When Nb2Ni5 (Ibam) is calculated with r2SCAN, from the optical spectrum, the plasma energy of the free electrons is 2.66 eV.

When cadmium metagermanate (CdGeO3) (C2/c) is calculated with r2SCAN, from the elastic constants, the longitudinal sound speed of a polycrystal is 5.22 km/s, the shear sound speed of a polycrystal is 2.61 km/s and the Debye temperature from the elastic constants is 367 K. When CdGeO3 (garnet) is measured, the transverse speed of sound is 2.95 km/s (polycrystal, sample density 6.50 g/cm3). When CdGeO3 (phase not stated) is measured, the longitudinal speed of sound is 4.78 km/s (polycrystal, complex structure, not garnet, bulk density 5.71 g/cm3).

We ran the bands' velocities (r2SCAN, with PBEsol's spin-orbit correction) on Hf2ZrC3 (P-3m1) and found that its plasma energy in r2SCAN, with any correction for spin-orbit coupling is 3.33 eV.

When Ag6(TeO6)(O2) (R-3) is calculated with r2SCAN+rVV10, the bulk modulus is 67 GPa.

We ran PBEsol on InGeTe3 (R-3) and found that its bulk modulus is 24 GPa.

When Y3Sc2Al3O12 (Ia-3d) is calculated with r2SCAN+rVV10, the volume is 11.6 Å³ per atom. In the lab, Y3Sc2Al3O12 (Ia-3d) shows a volume of 11.55 Å³/atom (diffraction).

When Ni6ZnSn (P-6m2) is calculated with r2SCAN, from the optical spectrum, the plasma energy of the free electrons is 2.57 eV.

We ran r2SCAN with the gap of HSE06, with independent particles on N-phase sodium metaniobate and found that its film's extinction coefficient k at 532 nm is 0.00 and its film's refractive index n at 532 nm is 2.21.

When Sc2Nb3Ge3 (Amm2) is calculated with r2SCAN, the energy of formation is -0.70 eV per atom.

We ran r2SCAN on ThPtAg (Cmcm) and found that its theoretical band gap is 0.00 eV.

When the (112) facet of Cs2N2F (C2/m) is calculated with r2SCAN, the surface energy is 0.21 J/m².

We ran r2SCAN on AgZn6Ga6 (Immm) and found that its theoretical band gap is 0.00 eV.

We ran r2SCAN on magnesium manganese orthosilicate (MgMnSiO4) (Imma) and found that its density is 4.00 g/cm³, its energy above competing phases is 222 meV/atom and its cohesive energy is 5.52 eV/atom.

We ran Boltzmann equation in r2SCAN, with Sn's mass set to 91.2 on dolomite-type SrSn(BO3)2 (temperature: 300, mass of: Sn, mass: 91.2) and found that its mean lattice thermal conductivity at 300 K by the Boltzmann equation in r2SCAN, with one element's mass changed is 7.73 W/(m K), its lattice thermal conductivity in its best direction at 300 K by the Boltzmann equation in r2SCAN, with one element's mass changed is 8.85 W/(m K), its lattice thermal conductivity in its worst direction at 300 K by the Boltzmann equation in r2SCAN, with one element's mass changed is 5.50 W/(m K), its ratio of the best direction's lattice thermal conductivity to the worst's at 300 K by the Boltzmann equation in r2SCAN, with one element's mass changed is 1.61, its mean lattice thermal conductivity with one isotope of each element at 300 K by the Boltzmann equation in r2SCAN, with one element's mass changed is 7.83 W/(m K) and its mean width of the phonons, as a share of their frequency, at 300 K by the Boltzmann equation in r2SCAN, with one element's mass changed is 1.41 %.

We ran r2SCAN+rVV10 on Sr2Ga3 (Cmcm) and found that its density is 4.65 g/cm³, its energy above competing phases is 10 meV/atom, its cohesive energy is 3.15 eV/atom and its states at Fermi level is 0.49 per eV per atom.

We ran r2SCAN on KAg2AsO4 (I-42m) and found that its volume is 15.3 Å³ per atom. Measurements on KAg2AsO4 (I-42m) find a volume of 15.42 Å³/atom (293 K, diffraction).

When Sr2CdO2I2 (C2/m) is calculated with HSEsol, the electronic permittivity is 4.05, the lowest optical vibration at Γ is 53 cm⁻¹ and the highest vibration at Γ, with the longitudinal shift is 601 cm⁻¹.

We ran r2SCAN on Zr4GaGe7 (Pmm2) (spin-orbit: if heavy) and found that its resistivity at 300 K of a square wire 8 nm wide in r2SCAN, with any correction for spin-orbit coupling is 40.3 μΩ cm.

We ran r2SCAN on Li2Ti4O9 (P-3c1) and found that its highest vibration at Γ, without the longitudinal shift is 847 cm⁻¹, its strongest Raman line between 120 and 400 cm⁻¹ is 164 cm⁻¹, its scattering efficiency of the strongest Raman line between 120 and 400 cm⁻¹ is 618.5 10⁻⁹ per cm and steradian, its share of the strongest Raman line between 120 and 400 cm⁻¹ in the spectrum's area is 24 % and its scattering efficiency of all the Raman lines between 120 and 400 cm⁻¹, longitudinal ones aside is 1674.2 10⁻⁹ per cm and steradian.

When SrSiTeO6 (P312) is calculated with HSE06, the energy of formation is -2.17 eV per atom.

When NaCu(SO4)F (C2/c) is calculated with r2SCAN, with a whole hole, the cross-section at the first peak of the O K edge with a whole hole is 1.547 Mb, the first peak of the O K edge with a whole hole is 536.21 eV, the first inflection of the O K edge with a whole hole is 534.3 eV and the tallest peak of the O K edge with a whole hole is 537.5 eV.

We ran Boltzmann equation in r2SCAN on CdZn4Te5 (I-4) (temperature: 300) and found that its mean lattice thermal conductivity in r2SCAN at 300 K is 8.07 W/(m K), its lattice thermal conductivity in its worst direction at 300 K by the Boltzmann equation in r2SCAN is 7.61 W/(m K), its ratio of the best direction's lattice thermal conductivity to the worst's at 300 K by the Boltzmann equation in r2SCAN is 1.09, its mean width of the phonons, as a share of their frequency, at 300 K by the Boltzmann equation in r2SCAN is 1.08 % and its share of the lattice thermal conductivity that is tunnelling between modes at 300 K by the Boltzmann equation in r2SCAN is 1.41 %.

We ran r2SCAN on Ta3GaC (Pm-3m) and found that its density is 13.40 g/cm³, its energy above competing phases is 485 meV/atom, its cohesive energy is 6.94 eV/atom and its states at Fermi level is 0.97 per eV per atom.

When ScVNi2Sn2 (R3m) is calculated with r2SCAN, the density is 7.11 g/cm³, the energy above competing phases is -11 meV/atom and the cohesive energy is 4.54 eV/atom.

We ran r2SCAN on Mn3Pd5 (P4/mmm) and found that its shear modulus is 60 GPa and its Young's modulus is 160 GPa.

We ran r2SCAN+rVV10, with independent particles on In2Ge3Bi2 (Pnnm) and found that its film's extinction coefficient k at 193 nm is 2.08, its film's refractive index n at 193 nm is 0.64 and its thickness for an optical density of 3 at 193 nm is 56 nm.

We ran r2SCAN on the (011) facet of argyrodite Ag8GeS6 and found that its surface energy is 0.37 J/m².

When the (103) facet of BaPt5Ge2 (Immm) is calculated with r2SCAN, the surface energy is 0.91 J/m².

We ran r2SCAN on tetragonal tungsten bronze Sr3Nb5O15 and found that its volume is 13.3 Å³ per atom.

We ran r2SCAN on Nb2CuAl3 (R-3m) and found that its shear modulus is 126 GPa and its Young's modulus is 301 GPa.

We ran r2SCAN on Nd4HgS2 (R-3m) and found that its volume is 28.4 Å³ per atom.

When the (112) facet of Y2NiIn8 (P4/mmm) (spin polarisation off) is calculated with r2SCAN, the work function is 4.05 eV.